Calculated properties

Q: What does GW (G0W0 from LDA) give for wurtzite ZnS (P63mc) (-3% biaxial strain in the (0001) plane)?
A: The calculated smallest direct gap is 3.437 eV.
In experiments on unstrained ZnS (P63mc), the band gap is 3.87 eV.